Calculated properties

| Formula | Symmetry | Case | measured | Method | Remark | Result |
|---|---|---|---|---|---|---|
| Ti4Al2BiSb | Pmmm | 1 + 1 superlattice | - | PBE | - | average bond length from Sb to its 12 closest atoms 2.944 Å |
| PbI2 | - | nanosheet, two layers, turned 180°, I over a deeper I | - | revPBE+D3 | - | interlayer binding energy of the bilayer 0.200 J m-2 |
| Ga6As4BiSb | P-4m2 | 1 + 1 superlattice | - | r2SCAN+D3(BJ) | doubtful: it includes the strain energy of another functional's geometry | formation enthalpy -0.3 eV atom⁻¹ |
| In2GaAlP4 | Pmm2 | - | - | PBE+D3 | - | directional harmonic mean hole mass ⟨1/m_h*⟩⁻¹ 0.221 m_0 |
| GeBiSbTe4 | - | nanosheet, two layers, turned 180°, Te over Te | - | LDA | doubtful | electron affinity (EA) 5.4 eV |
| Ti2Ta2Si3Ge | Pm | - | - | MS2 | doubtful: it includes the strain energy of another functional's geometry | formation enthalpy -0.3 eV atom⁻¹ |
| RuNiSi2 | Pmn21 | - | - | PET-OMat-S (machine-learned potential) | - | Voigt–Reuss–Hill shear modulus 96.60 GPa; Young's modulus E in the Hill approximation 247.8 GPa; maximum zone-centre phonon frequency ω_max of the modelled cell 469.4 cm^-1 |
| InGaSbAs | R3m | - | - | PBEsol | - | cell volume per atom 28 A^3/atom |
| In3GaTe2S2 | P3m1 | - | - | r2SCAN+D3(BJ) | - | cell volume per atom 30 A^3/atom |
| TiVSi2 | Immm | - | - | r2SCAN | - | lattice parameter a 3.443 Å; cell length b 4.259 Å; lattice parameter c 7.442 Å; crystal density 4.716 g/cm³; average nearest-neighbour interatomic distance 2.527 Å; average bond length from Si to its 12 closest atoms 2.700 Å |
| Sb2Se3 | - | nanosheet, two layers, turned 180°, Se over Se | - | optB88-vdW | - | interlayer binding energy of the bilayer 0.232 J m-2 |
| InSe | - | sheet | - | PBE+D3(BJ) | - | theoretical E_g (direct) 1.693 eV |
| TiSnO4 | P-42_1m | 4 + 4 superlattice | - | rigid-ion Morse (force field) | - | cell volume per atom 11 A^3/atom |
| HfZrTi2Nb2N6 | P3m1 | 1 + 1 superlattice | - | AM05 | - | formation enthalpy -1.8 eV atom⁻¹ |
| SbAsSSeI2 | P2_1 | 2 + 2 superlattice | - | PET-MAD-S 1.6+D3(BJ) (machine-learned potential) | - | incompressibility 16 GPa |
| Hf3ZrSiCN2 | Pm | 1 + 1 superlattice | - | PBEsol | - | cell volume per atom 13 A^3/atom |
| MoWSSe3 | P3m1 | 2 + 2 superlattice | - | RPBE | - | directional harmonic mean hole mass ⟨1/m_h*⟩⁻¹ 0.865 m_0 |
| TaWCN | P3m1 | 1 + 1 superlattice | - | PBE | - | density of states within about 0.4 eV of the Fermi energy 0.264 states/eV per atom |
| cubic perovskite CsCdF3 | Pm-3m | - | density = 5.639 g/cm³ (perovskite (cubic), 298 K, X-ray), a = 4.465 Å (295 K, X-ray diffraction) | PBEsol | - | crystal density 5.615 g/cm³; average nearest-neighbour interatomic distance 2.421 Å; lattice parameter a 4.471 Å; average bond length from Cd to its 6 closest atoms 2.236 Å |
| Zr2TaTiSi4 | Pm | 1 + 1 superlattice | - | PET-MAD-S 1.6 (machine-learned potential) | - | Voigt–Reuss–Hill shear modulus 95.27 GPa; Young's modulus E in the Hill approximation 234.7 GPa; maximum zone-centre phonon frequency ω_max of the modelled cell 432.2 cm^-1 |
| GaSbAl2N2As2 | P3m1 | 2 + 2 superlattice | - | SCAN | doubtful: it includes the strain energy of another functional's geometry | formation enthalpy -0.1 eV atom⁻¹ |
| MgCdO2 | Cm | - | - | MACE-MPA-0 (machine-learned potential) | - | cell volume per atom 14 A^3/atom |
| PbBr2 | - | sheet, two layers, parallel, Br over Br | - | optB88-vdW | - | theoretical E_g (direct) 2.904 eV |
| Sc2TaNbO8 | Cmmm | 1 + 1 superlattice | - | mBJ | - | theoretical bandgap 3.1 eV |